Calculated properties

According to HSE06, α-SrSiO3 (C2/c) ((100)-plane biaxial strain: -1.6%) has an atomic volume of 14.7 Å³ per atom. Experimentally, unstrained SrSiO3 (C2/c) has a volume of 14.92 Å³/atom (293 K, diffraction).
At the rVV10 level, Ca2In2S5 (P-3m1) ((0001)-plane biaxial strain: +0.8%) shows an atomic volume of 25.9 Å³ per atom.
According to r²SCAN+D3(BJ), 1T-VS2 (P-3m1) (+2.4% uniaxial strain along [11-20]) has an atomic volume of 17.6 Å³ per atom.
At the Tersoff (force field) level, WZ GaAs ((11-20)-plane biaxial strain: -1.5%) shows an atomic volume of 22.2 Å³ per atom. Measurements on unstrained GaAs (F-43m) find a volume of 22.59 Å³/atom (diffraction).